DFT results

PBE+D3(BJ) run on monoclinic InSe, two-dimensional structure, 1-layer-thick film finished: electron affinity (EA) = 3.7 eV [measured: InSe (layered, R3m): electron affinity 4.45 eV (few layers)]
DFT (LDA) run on SnPbO2 (P4mm, no. 99), two-dimensional structure, 1-layer-thick film (remark: doubtful) finished: electron affinity (EA) = 3.1 eV
DFT (LDA) run on TaSSe (R3m, no. 160), two-dimensional structure, 4 layers thick (remark: doubtful) finished: E_vac − EF = 6.0 eV
rev-vdW-DF2 run on brucite-type H2MnO2, two-dimensional structure, 2 layers thick (remark: not the ground state) finished: maximum local spin moment = 4.494 Bohr magnetons
PET-OMat-S (machine-learned potential) run on NiSbSe (P213), neutral Sb vacancy, 24-atom cell, from the pure elements finished: defect formation enthalpy ΔHf = 1.4 eV
WC run on (0001) AlGaO3 surface (R-3, no. 148), 13.4-Å-thick slab finished: electron affinity (EA) = 3.2 eV
DFT (PBE) run on Na2Li2Ba3SrH12 (P-4m2), neutral Ba-on-Na antisite, 40-atom cell, from the pure elements finished: defect formation enthalpy ΔHf = 2.3 eV
DFT (PBEsol) run on Ge2SiN4 (I-42d, no. 122), In on the Ge site, sublattice concentration 1/8 finished: cell spin magnetic moment = 1 Bohr magnetons, maximum local spin moment = 0.101 Bohr magnetons
hybrid DFT (HSE06) run on MoW3Se6Te2 (P-6m2, no. 187), neutral antisite W on the Se sublattice (site 1 of 3), 36-site supercell (remark: doubtful: the step to a band edge, which was taken from another method's bands, may not hold here) finished: theoretical energy separation between the highest filled and lowest empty states = 0.000 eV
DFT (PBE) run on InAlAsSb (R3m), (11-20) surface, 5.9 Å film finished: average nearest-neighbor distance = 2.687 Å, z_max − z_min of the slab's atomic positions = 4.928 Å, shortest interatomic distance = 2.484 Å
DFT (PBEsol) run on H2Cd2O2BrCl (P3m1), (11-20) surface, 7.4 Å film finished: electron affinity (EA) = 4.3 eV
DFT (PBEsol) run on Rh2ThSi2 (I4/mmm, no. 139) finished: density of states N(E) averaged over approximately EF ± 0.4 eV = 0.518 states/eV per atom